Simulation summary

compound  symmetry  observed  theory  V/N [Å³ per atom]
ordered Si$_{1.5}$Ge$_{0.5}$C  P2$_{1}$  -  SevenNet-l3i5 (machine-learned potential)  14.6
trigonal Te  P3$_{1}$21  volume = 33.94 Å³/atom (diffraction)  r2SCAN meta-GGA  36.1
Ti2WMoSi4  Pmm2  -  vdW-DF-C09  14.6
BaPtSb$_{3}$  Fmm2  -  DFT (PBE)  28.6
zinc-blende TaC  -  TaC (Fm-3m): volume = 11.04 Å³/atom (diffraction)  DFT (PBEsol)  13.8
ordered Ge$_{1.5}$Si$_{1.5}$N$_{4}$  Pm  -  PET-OMat-S (machine-learned potential)  11.6
GdYIn$_{2}$O$_{6}$  Cm  -  SevenNet-0 (machine-learned potential)  14.8
SrZn$_{2}$AsSb  P3m1  -  DFT (PBEsol)  24.2